{"compound": "WS2", "space_group": "P63/mmc", "system": "-1.5% biaxial strain in the (0001) plane", "method": "PBE+D3(BJ)", "V/N [Å^3/atom]": 17.0, "experimental value": "unstrained WS2 (P63/mmc): volume 17.68 Å³/atom (diffraction)"}
{"compound": "B1 cadmium selenide", "method": "rSCAN", "V/N [Å^3/atom]": 22.9, "experimental value": "CdSe (P63mc): volume 28.05 Å³/atom (diffraction)"}
{"compound": "manganese titanate-II", "method": "PET-OMat-S (machine-learned potential)", "V/N [Å^3/atom]": 11.1, "experimental value": "MnTiO3 (R-3): volume 10.89 Å³/atom (diffraction)"}
{"compound": "perovskite lanthanum lutetium oxide", "system": "-3% uniaxial strain along [010]", "method": "PBE", "V/N [Å^3/atom]": 14.5}